MnFeAl2, (110) thin film, thickness ≈ 8 Å, In substituted for the outermost Al by HSE06 hybrid DFT => density of states within about 0.2 eV of the Fermi level 0.334 states/eV per atom, spin polarisation near the Fermi level -8.80 %, largest spin moment on one atom 3.739 μB
hexagonal CaVB4 (P6/mmm), point defect Nb_V, sublattice concentration 1/4 by mBEEF => substitution energy -0.2 eV
zincblende InP(110), film 18.7 angstroms in thickness by GW (G0W0@PBEsol) => calculated smallest direct gap 1.506 eV [measured: bulk InP (zincblende, F-43m): band gap 1.34 eV (300 K, direct)]
orthorhombic CuInS2(100) (Pnma), film 12.8 angstroms in thickness by DFT (PBEsol) => ionization potential 5.7 eV [measured: CuInS2 (I-42d): ionisation energy 5.05 eV]
Sc3NiAl5 (P31m), neutral Sc-on-Al antisite (6-fold site), 27-atom cell by HSE06 hybrid DFT => density of states within about 0.4 eV of the Fermi level 0.321 states/eV per atom
La2BiO2 (I4/mmm), Mo substituting for Bi, 1 in 5 by r2SCAN meta-GGA => density of states within about 0.4 eV of the Fermi level 0.096 states/eV per atom, spin polarisation near the Fermi level 25.05 %, net spin moment of the cell 4 μB, largest spin moment on one atom 3.833 μB
tetragonal Hf2Ge (I4/mcm), point defect Pd_Hf, sublattice concentration 1/16 by r2SCAN+rVV10 => density of states within about 0.4 eV of the Fermi level 0.511 states/eV per atom
hexagonal BaPd2Al3 (P6/mmm), point defect Ag_Pd, sublattice concentration 1/12 by SCAN+rVV10 (remark: doubtful: it includes the strain energy of another functional's geometry) => substitution energy 1.2 eV
orthorhombic KSc2F7 (Cmmm), point defect Ti_Sc, 25% Ti substitution by MS0 => net spin moment of the cell 1 μB, largest spin moment on one atom 0.925 μB
monoclinic K3Na3BiSb (Cm) by r2SCAN meta-GGA (remark: doubtful: it includes the strain energy of another functional's geometry) => energy of formation -0.5 eV per atom
hexagonal Li2ZnSi(0001) (P6_3/mmc), film 12.2 angstroms in thickness by rVV10 => density of states within about 0.2 eV of the Fermi level 0.089 states/eV per atom
orthorhombic Ca2MnWN4 (Pmn2_1), neutral point defect Mn_Ca, supercell of 32 atoms by EV93 => net spin moment of the cell 5.001 μB, largest spin moment on one atom 4.259 μB
monoclinic Ba2BiSbO6(010), film 12.0 angstroms in thickness by HSE06 hybrid DFT => surface energy 0.8 J/m²
BaCu2O2 (I41/amd), H substituting for O, 12.5% H by r2SCAN meta-GGA => calculated widest gap near the Fermi level 1.804 eV, calculated gap between filled and empty levels 0.000 eV
hexagonal Ni3GeSi(11-20) (P-6m2), film 11.4 angstroms in thickness by HSE06 hybrid DFT => calculated band gap 0.0 eV
tetragonal Cu2HgI4 (P-42m), neutral point defect v_I, supercell of 28 atoms by r2SCAN+D3(BJ)-ATM => calculated widest gap near the Fermi level 0.891 eV, calculated gap between filled and empty levels 0.000 eV [measured: Cu2HgI4 (I-42m): band gap 1.96 eV (film, optical measurement)]
orthorhombic KNa2P(100) (Pmmn), film 19.6 angstroms in thickness by TASK => ionization potential 2.8 eV
tetragonal V2Ir3Zn (P4/mmm) by r2SCAN meta-GGA => energy of formation -0.5 eV per atom
orthorhombic Pd5CuIn2 (Pbam), neutral point defect v_In, relative to the pure elements, supercell of 32 atoms by HSE06 hybrid DFT (remark: doubtful: it includes the strain energy of another functional's geometry) => defect formation energy 3.4 eV
tetragonal HfTaSe (P4/nmm) by DFT-LDA => density of states within about 0.2 eV of the Fermi level 0.621 states/eV per atom
CsRbPdH2 (Cmcm) by N12 => energy of formation -0.1 eV per atom
tetragonal TaNbSi2P2 (P4mm) by BLYP => density of states within about 0.4 eV of the Fermi level 0.230 states/eV per atom
triclinic Bi4Ta2O11 (P-1), point defect Cd_Bi (site 3 of 4), sublattice concentration 1/8 by DFT (PBEsol) (remark: doubtful: the cell isn't fully relaxed) => substitution energy 1.3 eV
K3LaF6 (C2/m) by DD-RSH-CAM => calculated widest gap near the Fermi level 12.41 eV, calculated gap between filled and empty levels 12.41 eV
orthorhombic Sc5Ga2Si (Fmmm) by HISS => density of states within about 0.4 eV of the Fermi level 0.634 states/eV per atom
monoclinic InNbO4(010) (P2/c), film 5.8 angstroms in thickness by HSE03 => ionization potential 8.1 eV
Y2Ir3AuSi4 (C222), As substituting for Si (site 2 of 3), 1 in 12 by SOGGA => density of states within about 0.4 eV of the Fermi level 0.510 states/eV per atom
monoclinic In6N3PAs2 (Cm), neutral point defect P_N (site 1 of 3), supercell of 36 atoms by HSE03 (remark: doubtful) => calculated gap between filled and empty levels 0.069 eV
triclinic Li4Ta7Nb5O32 (P1) by r2SCAN+rVV10 => energy of mixing from LiNb3O8 and LiTa3O8 in the P21/c structure -0.530 meV/atom
cubic ZrPtPdIn (F-43m) by PET-OMAD-S (machine-learned potential) => bulk modulus 157 GPa
trigonal BaAlP2O8 (P-3m1) by HSE06 hybrid DFT => density of states within about 0.4 eV of the Fermi level 0.433 states/eV per atom
tetragonal Rh2PtAl (I-4m2), point defect Pb_Al, sublattice concentration 1/8 by DFT (PBEsol) => substitution energy 2.5 eV